Simulation summary

Na2HfSe3 (C2/m) by the study of doping limits (r2SCAN+rVV10, against HSE06's band edges) -> p-type doping limit above the valence-band top -0.01 eV, n-type doping limit below the conduction-band bottom -0.22 eV
HgThN (P4/nmm, No. 129) by DFT-r2SCAN -> volume 22.3 Å³ per atom
wolframite-type manganese(II) molybdate (P2/c, No. 13) by r2SCAN+U (on a learned potential's structures, which DFT didn't relax again where its forces were small, with any size correction from that potential's own relaxations) -> migration barrier for O by vacancies along the easiest path 0.83 eV
Gd2(CN2)NI (Cmmm, No. 65) by DFT-r2SCAN -> volume 17.5 Å³ per atom
YAlO3 (yttrium monoaluminate) (P63cm, No. 185) by PBEsol ΔSCF, scaled to measurement -> estimated energy of Ce³⁺'s lowest 4f-5d absorption 2.98 eV
CdZn3Te4 (P-4m2) by r2SCAN+rVV10 -> bulk modulus 50 GPa
anglesite (lead sulphate) by DFT-HSE06 -> calculated band gap 5.59 eV
AgPtAsS2 (Cmc21, No. 36) by DFT-r2SCAN -> bulk modulus 102 GPa